DFT results

- orthorhombic BaTiO3, ε_biax = +0.75% in the (010) plane: rigid-ion Morse (force field) (remark: doubtful) volume 13.0 Å³ per atom [observed: unstrained BaTiO3 (Amm2): volume = 12.87 Å³/atom (diffraction)]
- Hf5Zr2C7 (C2/m), under biaxial strain of -3% in the (100) plane, other dimensions fixed: PBEsol mean distance to the nearest neighbour 2.246 Å, shortest distance from Zr to its first shell of neighbours 2.260 Å, longest distance from Zr to its first shell of neighbours 2.288 Å